Simulation summary

When ScTi₂N₂ [Immm, orthorhombic] is calculated with DFT (r2SCAN), the plasma frequency is 3.96 eV, the rms band velocity at the Fermi level is 3.76 ×10⁵ m/s, the ρλ is 12.6 ×10⁻¹⁶ Ω m², the smallest principal plasma frequency is 3.77 eV, the ħω_p (max) is 4.27 eV and the resistivity–mean free path product along the best axis is 11.0 ×10⁻¹⁶ Ω m².
We ran DFT (r2SCAN) on CaAg₆Ga₆ [Immm, orthorhombic] and found that its mean Bader charge on calcium atoms is 1.41 e, its mean Bader charge on silver atoms is -0.24 e and its mean Bader charge on gallium atoms is 0.00 e.
We ran r²SCAN shifted to the HSE06 gap on Ir₂(SO₄)₃ [R-3, rhombohedral] and found that its threshold energy for direct absorption of 1 per micrometer is 3.99 eV, its calculated energy difference ΔE (absorption onset minus band gap) is 0.04 eV, its threshold energy for direct absorption of 10 per micrometer is 4.34 eV, its α_direct at λ = 589 nm is 0.00 per μm and its maximum theoretical PV efficiency for a 0.5-micrometer-thick absorber (direct absorption only) is 0.0 %.
When MgPd₅Si₂ [Immm, orthorhombic] is calculated with DFT (r2SCAN), the real dielectric function ε1(633 nm) is -4.1 and the imaginary relative permittivity (2nk) at 633 nm is 17.
When Rb₂BaNpTe₄ [P2/m, monoclinic] is calculated with r²SCAN+rVV10, the average volume per atom is 41.5 Å3/atom.
We ran r²SCAN+U on K₂PuBr₂Cl₄ [C2/m, monoclinic] and found that its saturation magnetisation μ_0M_s is 0.16 T.
When Co₃Sn₇ [Im-3m, cubic] is calculated with DFT (r2SCAN), the reflection dip wavelength λ_dip is 460 nm and the reflectance at the dip is 55 %.
In the lab, TiO (Fm-3m) shows a volume of 9.11 Å³/atom (diffraction). When TiO [Pmm2, orthorhombic] is calculated with r²SCAN+U, the average volume per atom is 12.5 Å3/atom.
When Ta2Nb9 [C2/m] is calculated with DFT (r2SCAN), the abs. cross section per particle volume (small sphere in water, 400–700 nm) is 14 μm²/μm³ and the abs. cross section per particle volume (small sphere in water, 700–1350 nm) is 4.5 μm²/μm³.
We ran DFT (r2SCAN) on Nb₂V₃Ru [R-3m, rhombohedral] and found that its average Bader volume of Nb is 16.2 Å3, its average Bader volume of V is 12.6 Å3 and its average Bader volume of Ru is 20.9 Å3.
When ZrTaAu [P4/nmm, tetragonal] is calculated with DFT (r2SCAN), the occupation n_4d per Zr atom is 3.1, the centroid of the occupied Zr 4d PDOS (EF = 0) is -2.20 eV, the occupation n_5d per Ta atom is 4.0, the centroid of the occupied Ta 5d PDOS (EF = 0) is -1.62 eV, the occupation n_5d per Au atom is 9.6 and the centroid of the occupied Au 5d PDOS (EF = 0) is -5.25 eV.
We ran hybrid DFT (HSE06) on BaAs [C2/m] and found that its calculated band gap is 0.44 eV.
When Pb₂Cu₃O₂(NO₃)₂(SeO₃)₂ [Cmc2₁, orthorhombic] is calculated with hybrid DFT (HSE06), the calculated band gap is 3.40 eV.
Experiment gives ThO2 (fluorite (cubic), Fm-3m) a band gap of 5.4 eV (single crystal, spectroscopic ellipsometry). When PbCl2-type ThO₂ is calculated with DFT (r2SCAN), the r2SCAN band gap without spin-orbit coupling is 4.02 eV.
When K₂PbPuBr₈ [P2/m, monoclinic] is calculated with r²SCAN+rVV10, the average volume per atom is 37.2 Å3/atom.
We ran r²SCAN+U shifted to the HSE06 gap on UGeO₄ [I4₁/a, tetragonal] and found that its long-wavelength index of refraction is 2.03, its electronic part of the relative permittivity (εel) is 4.11, its real refractive index (589 nm) is 2.08, its long-wavelength Δn is 0.034, its Δn(589 nm) is 0.054 and its Abbe number Vd is 25.
We ran r²SCAN+rVV10 on Rb₄SiTe₄ [P4₂/nmc, tetragonal] and found that its electron effective mass is 0.95 m0.
We ran DFT (r2SCAN) on Mg₃Zr₂In₃ [Pmmm, orthorhombic] and found that its Im ε_inter at ħω = 0.5 eV is 12, its Im ε_inter at ħω = 0.75 eV is 15, its Im ε_inter at ħω = 1 eV is 18, its Im ε_inter at ħω = 1.25 eV is 20, its Im ε_inter at ħω = 1.5 eV is 22 and its Im ε_inter at ħω = 2 eV is 22.
We ran r²SCAN+rVV10 on Rb5SbO4Cl2 [Amm2] and found that its formation enthalpy is -1.87 eV atom⁻¹.
We ran r²SCAN+rVV10 on Na₂PbHfTe₄ [P2/m, monoclinic] and found that its me* along b is 0.19 m0, its conduction-band effective mass along the [101] axis is 1.1 m0 and its conduction-band effective mass along the [10−1] axis is 48 m0.
When ZrCuAuAl [P-6m2, hexagonal] is calculated with DFT (r2SCAN), the average Bader volume of Zr is 14.3 Å3, the average Bader volume of Cu is 17.0 Å3, the average Bader volume of Au is 26.4 Å3 and the average Bader volume of Al is 9.9 Å3.
We ran DFT (r2SCAN) on MgAg₅Al₂ [I4/mmm, tetragonal] and found that its abs. cross section per particle volume (small sphere in water, 400–700 nm) is 15 μm²/μm³ and its abs. cross section per particle volume (small sphere in water, 700–1350 nm) is 4.9 μm²/μm³.
When TaV2 [P63/mmc] is calculated with DFT (r2SCAN), the (ρλ)_max (worst transport axis) is 22.9 ×10⁻¹⁶ Ω m².
We ran DFT (r2SCAN) on SrFeOSe [Cmc21] and found that its mean Bader charge on strontium atoms is 1.55 e, its mean Bader charge on iron atoms is 1.13 e, its mean Bader charge on oxygen atoms is -1.36 e and its mean Bader charge on selenium atoms is -1.32 e.
When NaSrCrO₄ [P2₁/m, monoclinic] is calculated with r²SCAN+U, the energy above the ground-state hull is 26 meV/atom and the crystallographic density Dx is 3.65 g/cm^3.
When TaRh₂Ir₈ [C2/m, monoclinic] is calculated with DFT (r2SCAN), the (ρλ)_max (worst transport axis) is 9.74 ×10⁻¹⁶ Ω m².
We ran DFT (r2SCAN) on Sc5SnSi2 [I4/mcm] and found that its orbital-resolved DOS at EF for Sc 3d (eV⁻¹ per Sc atom) is 1.27, its orbital-resolved DOS at EF for Sn 5s (eV⁻¹ per Sn atom) is 0.010, its orbital-resolved DOS at EF for Sn 5p (eV⁻¹ per Sn atom) is 0.096 and its orbital-resolved DOS at EF for Si 3p (eV⁻¹ per Si atom) is 0.15.
When MgPdSi [P2₁/c, monoclinic] is calculated with DFT (r2SCAN), the Pd quadrupolar coupling magnitude is 34.7 MHz, the highest nuclear quadrupole resonance frequency of palladium is 9.47 MHz, the electric field gradient Vzz at Si is 2.33 ×10²¹ V/m² and the ηQ(Si) is 0.22.
When Na₂SrThSe₄ [P2/m, monoclinic] is calculated with r²SCAN+rVV10, the ΔE(VB1–VB2) is 0.01 eV.
We ran r²SCAN+rVV10 on ordered La₃GeSe₀.₅S₁.₅ [C2/m, monoclinic] and found that its (ρλ)_max (worst transport axis) is 29.0 ×10⁻¹⁶ Ω m².
We ran hybrid DFT (HSE06) on Sr₂LaTi₂O₇ [Cm, monoclinic] and found that its largest absolute integrated magnetization in any Ti atomic sphere is 0.59 μB.
We ran DFT (r2SCAN) on Na₂Cu₂HfSe₄ [C2/m, monoclinic] and found that its shortest Cu–Se bond length is 2.42 Å, its shortest Hf–Se bond length is 2.70 Å and its shortest Na–Se bond length is 2.96 Å.